cesium monouranate in I4/mmm, no. 139 was studied in DFT-PBEsol, where its static dielectric constant ε0 equals 12.4. SnCl3Br in Pmn2_1, no. 31 (2 GPa) was studied in rev-vdW-DF2, where its hole eff. mass (directional harmonic avg.) equals 1.503 m0. HfO2 in P42/nmc (+1.6% uniaxial strain along [110]) was studied in hybrid DFT (HSE06) (remark: doubtful: the result may have an error that comes from the set-up or the analysis), where its conduction-band effective mass equals 0.79 m0. GeIrF6 in P-3 was studied in MS-B86bl, where its magnetization M equals 0.04 μB/atom. Within DFT (r2SCAN), InGa3P2Sb2 in Cmm2 (+3% uniaxial strain along [100], other dimensions held) is found to have a mean nearest-neighbour (NN) spacing of 2.516 Å, a shortest Sb nearest-neighbour distance of 2.627 Å and a longest Sb–X distance (X = first-shell neighbor) of 2.767 Å. C8H10N2 in P2_1/c, no. 14 was studied in G0W0+BSE, where its binding energy of the first direct exciton equals 2.696 eV, its EX (lowest bright state) equals 7.990 eV and its real part of the complex refractive index at 589 nm with excitonic effects equals 1.608. Within DFT-PBEsol, TiIrCuIn in F-43m, no. 216 (remark: without LO-TO splitting) is found to have a highest-frequency Γ mode without LO–TO splitting of 213 cm⁻¹. Within r2SCAN+rVV10, LaMnSbO6 in P312, no. 149 is found to have a bulk modulus B0 of 155 GPa. Within hybrid DFT (HSE06), BaLuLiTe3 in P2_1/m, no. 11 is found to have a theoretical Eg of 1.59 eV. Within DFT (r2SCAN), Pt6HfGe4 in P-6m2 is found to have a bulk modulus B0 of 170 GPa. Li2AlBSe4 in I-4 was studied in DFT-PBEsol, where its cell volume per atom equals 20.3 Å^3/atom. Y2Ni2Ga3 in C2/m, no. 12 (applied [010]–[001] shear of +4.5%) was studied in DFT (r2SCAN), where its theoretical Eg equals 0.00 eV. ordered Ta0.5Nb0.5S2 in P-3m1, no. 164 (-2% isotropic strain within the (0001) plane) was studied in HSE06+D3(BJ), where its cell volume per atom equals 17.2 Å^3/atom. Within TASK, SrMoS4 in I41/amd (+4.5% biaxial strain in the (001) plane) is found to have a conduction-band effective mass of 0.81 m0. HfZr3Pt4Pd8 in I4/mmm, no. 139 was studied in hybrid DFT (HSE06), where its E_f equals -1.09 eV per atom. Within WC, ScGa3N4 in P-43m is found to have a theoretical smallest direct gap of 2.409 eV. BaSrGeAs2 in P2_1, no. 4 (+1.5% isotropic strain within the (001) plane) was studied in DFT-PBEsol, where its conduction-band effective mass equals 0.47 m0. Within DFT (r2SCAN), Fe2RuNi2Cu in C2 (spins up-up-down) is found to have a magnetization M of 0.37 μB/atom. Zr2N2O in I4/mmm, no. 139 (+3% isotropic strain within the (100) plane) was studied in SCAN+rVV10 (remark: doubtful), where its hole eff. mass (directional harmonic avg.) equals 0.642 m0. Within vdW-DF, In6AsSb5 in Pmm2 is found to have a theoretical Eg of 0.00 eV. Within PET-OMat-S (machine-learned potential), MgLi2SiTe4 in I-42m, no. 121 is found to have a cell volume per atom of 30.8 Å^3/atom. Ag6AsPS6 in R3, no. 146 (1.5 GPa) was studied in DFT (r2SCAN), where its cell volume per atom equals 20.5 Å^3/atom. InB5P3As3 in Cm, no. 8 (applied [100]–[010] shear of +4.5%) was studied in DFT (r2SCAN), where its mean nearest-neighbour (NN) spacing equals 2.041 Å, its shortest As nearest-neighbour distance equals 2.010 Å and its longest As–X distance (X = first-shell neighbor) equals 2.498 Å. CsCl-type thallous bromide in Pm-3m, no. 221 was studied in evGW@r2SCAN, where its theoretical smallest direct gap equals 3.788 eV. In experiments on it, the smallest direct gap is 3.05 eV (optical).